Within PBE, the potassium yttrium copper sulfide KY2CuS4 (space group No. 63) ((001) in-plane biaxial strain of -0.5%) is found to have a calculated E_gap of 0.9 eV.
the tantalum niobium vanadium oxide TaNb2VO10 (space group No. 6) (uniaxial strain ε = +0.75% along [100]) was studied in r2SCAN+D3(BJ), where its cell volume per atom equals 12 A^3/atom.
Within PET-OMAD-S+D3(BJ) (machine-learned potential), Cd4Hg2SeS5 (space group No. 156) ((11-20) in-plane biaxial strain of +1.5%) is found to have an E(ε) − E(0) of 2.755 meV atom⁻¹ and a ⟨σ∥⟩ (tension positive) of 1.212 GPa.
MgO (space group Fm-3m) was studied in PBE, where its cell volume per atom equals 10 A^3/atom. Experimentally, it has a volume of 9.34 Å³/atom (296 K, diffraction).
Within PET-MAD-S 1.6 (machine-learned potential), the lead zinc selenide Pb2ZnSe3 (space group No. 164) is found to have a formation energy per atom of -0.6 eV per atom.
Within HSE06@PBE, KNaH2Te2 (space group No. 6) (+3.6% strain along [010], no Poisson relaxation) is found to have a calculated lowest direct band-gap energy E_dir of 2.866 eV.
Pt4Ni4Ge3Si5 (space group Pm) (+1.2% uniaxial strain along [010]) was studied in PBEsol, where its maximum first-shell bond length around nickel equals 2.878 angstrom and its mean transverse strain ε_trans equals -0.463 %.
Within GW (G0W0 from LDA), HfSnSSe3 (space group No. 156) ((0001) in-plane biaxial strain of +2%) is found to have a calculated E_gap of 0.9 eV.
Nb2CN (space group No. 38) was studied in r2SCAN (remark: doubtful: it includes the strain energy of another functional's geometry), where its formation energy per atom equals -0.9 eV per atom.
MnP-type NiSi (space group No. 62) was studied in LDA, where its mean density of states in a window of roughly ±0.4 eV centred on EF equals 0.256 states/eV per atom.
Cs2Pb2Cl3I3 (space group No. 115) (1.5 GPa) was studied in HSE06, where its calculated lowest direct band-gap energy E_dir equals 2.466 eV.
the magnesium zirconium nitride Mg4ZrN4 (space group No. 215) ((001) in-plane biaxial strain of +1.5%) was studied in PBE, where its ε(0) equals 13.
PbCdO2 (space group P4mm) was studied in r2SCAN, where its calculated E_gap equals 1.7 eV.
Within WC, wurtzite AlN (space group P63mc) is found to have a hole effective mass mh* harmonically averaged over directions of 0.648 m_e.
Within PET-OMAD-S (machine-learned potential), HfWO5 (space group Pm) (remark: without LO-TO splitting) is found to have a highest phonon wavenumber at q = 0 (without LO–TO splitting) of 889 cm⁻¹.
the indium aluminum gallium sulfide InAl2GaS6 (space group No. 146) was studied in MACE-MPA-0 (machine-learned potential), where its elastic stiffness coefficient c44 equals 26.30 GPa, its νH equals 0.328, its polycrystalline longitudinal elastic wave velocity vl equals 5.894 km s⁻¹, its transverse acoustic velocity vT in polycrystalline form equals 2.982 km s⁻¹ and its elastic-constant Debye temperature TD equals 373.1 K.